compound	symmetry	functional	result	lab value
HfSnO4	Pmmm	HSE06	calculated smallest direct gap 3.80 eV; calculated E$_{gap}$ with SO coupling 3.80 eV	-
Cu$_{6}$Cr$_{3}$RhMo$_{4}$O$_{24}$	P1	HSE06	calculated smallest direct gap 1.81 eV	-
YRhTe	F$\bar{4}$3m	HSE06	calculated smallest direct gap 0.89 eV	-
Cs$_{5}$SnAs$_{2}$P	P2$_{1}$/c	HSE06	calculated smallest direct gap 1.37 eV; calculated E$_{gap}$ with SO coupling 1.26 eV	-
alpha-GeSe	Pnma	HSE06	calculated smallest direct gap 1.33 eV	smallest direct gap 1.21 eV (orthorhombic layered, 300 K, photoreflectance)
La$_{3}$BeTiTe$_{3}$S$_{4}$	P6$_{3}$	HSE06	calculated smallest direct gap 1.44 eV; calculated E$_{gap}$ with SO coupling 1.39 eV	-
Zr2O3S	Pca21	HSE06	calculated smallest direct gap 2.80 eV	-
TlPbTa3TeO10F2	P212121	HSE06	calculated smallest direct gap 4.76 eV	-
BaCeN$_{2}$	P6$_{3}$/mmc	HSE06	calculated smallest direct gap 1.71 eV	-
NaLuO2	R-3m	HSE06	calculated smallest direct gap 5.49 eV; calculated E$_{gap}$ with SO coupling 5.45 eV; crystal density 7.22 g/cm3; E$_{compound}$ − E$_{competing}$ phases -131 meV/atom	-
CeHfO$_{4}$	P$\bar{4}$m2	HSE06	calculated smallest direct gap 3.89 eV; calculated E$_{gap}$ with SO coupling 3.74 eV; crystal density 8.81 g/cm3; E$_{compound}$ − E$_{competing}$ phases 88 meV/atom	-
TlSe-type InGaSe2	I4/mcm	HSE06	calculated smallest direct gap 0.30 eV; calculated E$_{gap}$ with SO coupling 0.20 eV	-
Mg$_{2}$HgCdS$_{4}$	Pmn2$_{1}$	HSE06	calculated smallest direct gap 2.69 eV	-
Zn$_{3}$WN$_{4}$	P$\bar{4}$3m	HSE06	calculated smallest direct gap 3.60 eV; calculated E$_{gap}$ with SO coupling 3.13 eV	Zn3WN4 (Pmn21): band gap 4.0 eV (powder, diffuse reflectance)
Na4SnP6O18	P1	r2SCAN+rVV10	calculated smallest direct gap 4.84 eV	-
Ba$_{2}$In$_{4}$AsP$_{3}$	P3m1	HSE06	calculated smallest direct gap 0.62 eV	-
CaBi$_{2}$Te$_{4}$	R$\bar{3}$m	HSE06	calculated smallest direct gap 1.24 eV	-
VB$_{2}$O$_{5}$	C2	r2SCAN+U	calculated smallest direct gap 3.02 eV	-
In$_{2}$GeSiSe$_{2}$	R3m	HSE06+D3	calculated smallest direct gap 1.23 eV; crystal density 5.26 g/cm3	-
SiTe2O8	P-1	HSE06	calculated smallest direct gap 3.63 eV; crystal density 4.95 g/cm3	-
Mn$_{2}$Si$_{13}$C$_{11}$N$_{4}$	Cmc2$_{1}$	HSE06	calculated smallest direct gap 3.67 eV	-
BaGe$_{2}$As$_{2}$	P4$_{2}$mc	HSE06	calculated smallest direct gap 0.91 eV; crystal density 5.35 g/cm3; E$_{compound}$ − E$_{competing}$ phases -19 meV/atom	density 5.37 g/cm³ (single crystal, measured density)
OsSb2	Pnnm	HSE06	calculated smallest direct gap 1.44 eV	-
KSnSb	P6$_{3}$mc	r²SCAN	calculated smallest direct gap 0.58 eV	-